DFT results

BaGeF6 (Fm-3m, No. 225); r2SCAN; effective mass of electrons 0.63 m₀
CaInP (P3m1, No. 156); PET-OMAD-S (machine-learned potential); c44 17.85 GPa; Poisson's ratio from the Hill-averaged bulk and shear moduli 0.263; longitudinal sound velocity vl (polycrystalline) 4.092 km s⁻¹; shear sound speed (polycrystalline) 2.321 km s⁻¹; Debye temperature ΘD from the average sound velocity 262.4 K
ZnO (F-43m), +3.38% shear strain between [001] and [110]; r2SCAN; calculated E_gap 1.09 eV; vs observed: unstrained ZnO (zinc blende, F-43m): band gap 3.27 eV
Rb2PdF5 (P4/mmm, No. 123), biaxial ε∥ = -1.2%, (100) plane; rev-vdW-DF2 (remark: doubtful: the average over energy may be far from the value at the Fermi level itself, and can even change the other way); DOS within ~0.2 eV of EF 0.069 states/eV per atom
Sn3Ge3N8 (R-3m, No. 166); AM05; calculated min. direct gap 1.030 eV
VZrCN (R3m, No. 160); HSE06 (remark: without LO-TO splitting); ω_max(Γ) 682 1/cm
MgIn2GeN4 (I-42m, No. 121); r2SCAN (remark: without LO-TO splitting); ω_max(Γ) 694 1/cm
2H-WSe2 (P63/mmc), -2% uniaxial strain along [0001]; GFN1-xTB (tight binding); average volume per atom 18.5 Å³/atom; vs observed: unstrained WSe2 (P63/mmc): volume 20.26 Å³/atom (diffraction)
ZrOHI (R-3m, No. 166), at 8 GPa; LDA (remark: without LO-TO splitting); ω_max(Γ) 1401 1/cm
Ca6S5Te (C2/m, No. 12); PBEsol; total (electronic + ionic) dielectric constant 12.7
Fe2O5 (C2/m, No. 12), keeping the Ru2O5 lattice; PBEsol; mean NN distance 1.843 Å; Fe-site bond length averaged over the 6 nearest neighbours 1.911 Å
MgAl2B6 (R-3m, No. 166); PET-OMAD-S (machine-learned potential); B0 161 GPa
La2CaNi2 (Cmmm, No. 65); MACE-MPA-0 (machine-learned potential); lowest Γ-point phonon frequency excluding acoustic modes (imaginary reported as negative) 48.96 1/cm
Ba2Sc2O5 (C2/m, No. 12); PBEsol; ΔEf -3.19 eV per atom
Li6YLuAs4 (C2/m, No. 12), biaxial ε∥ = +1%, (100) plane; PBEsol; energy relative to the unstrained structure 1.522 meV/atom; mean in-plane stress σ∥ (positive = tensile) 1.437 GPa
Ta2WV2C5 (P3m1, No. 156); optPBE-vdW; average volume per atom 10.6 Å³/atom